BEEF-vdW run on Ag₆Si [P4/mmm, #123] (remark: without LO-TO splitting) finished: highest Γ-point phonon frequency = 251 cm^-1
GGA-PBEsol run on URhAl [P6̄2m, #189] finished: magnetization M = 0.59 Bohr magnetons per atom; vs lab value: saturation moment per atom = 0.35 μB (single crystal, 2 K, SQUID magnetometry)
PET-OMat-S (machine-learned potential) run on SrTa₄O₁₁ [P6₃22, #182], 4 GPa finished: average volume per atom = 13.2 A^3/atom; vs lab value: SrTa4O11 (P6322) at ambient pressure: volume = 13.05 Å³/atom (295 K, diffraction)
SevenNet-l3i5 (machine-learned potential) run on Hf₇In [Cmmm, #65], 3 GPa finished: average volume per atom = 21.5 A^3/atom
r²SCAN run on ordered Hf₀.₅Zr₀.₅Fe₂ [F4̄3m, #216] finished: formation energy = -0.23 eV per atom
GGA-PBEsol run on Cd₃N₂ (cadmium nitride) [C2/m, #12], with the lattice vectors of Ca₃N₂ finished: calculated band gap = 0.00 eV
LDA run on Co₄Ga [I4/m, #87], magnetic ordering: ferromagnetic finished: calculated band gap = 0.00 eV
GGA-PBEsol run on Ge₃TeSeS₄, two-dimensional crystal (remark: doubtful: the gap is so narrow that the bands may be crossed or inverted) finished: calculated band gap = 0.09 eV
N12 run on BeTiIrAl [F4̄3m, #216] finished: hole effective mass mh* harmonically averaged over directions = 0.639 m_0, Hill-averaged shear modulus GH = 100.8 GPa, E_Hill = 256.3 GPa, C11 = 252.4 GPa, C12 = 153.7 GPa
PET-MAD-S 1.6 (machine-learned potential) run on Ag2AuGaF6 [C2/m] finished: Hill-averaged shear modulus GH = 18.23 GPa, E_Hill = 49.42 GPa, Hill-averaged Poisson ratio = 0.355, polycrystalline longitudinal sound velocity = 3.384 km s⁻¹, polycrystalline shear wave velocity = 1.604 km s⁻¹, ΘD (elastic) = 223.1 K
r2SCAN+rVV10 run on MAX-phase V₂GaC finished: average volume per atom = 11.7 A^3/atom
evGW@r2SCAN run on ordered Mg₀.₅Cd₀.₂₅Zn₀.₂₅O [P3m1, #156], -1.2% biaxial strain parallel to (0001) finished: calculated band gap = 2.89 eV
HSE run on TiCr₅Al₂ [P4̄m2, #115] finished: D(E) averaged from about 0.2 eV below to about 0.2 eV above EF = 0.330 states/eV per atom
GGA-PBEsol run on TaW4Cr4 [I4/mmm] finished: lowest optical-branch frequency at the BZ center (negative for an imaginary mode) = 106.8 cm^-1
GGA-PBEsol run on Ga2Al6N4Sb3As [Cm], +4.5% uniaxial strain along [010] finished: average volume per atom = 18.5 A^3/atom
r2SCAN+D3(BJ)-ATM run on C7H3ClN2O2 [P-1], at 4.5 GPa finished: calculated lowest direct bandgap = 2.606 eV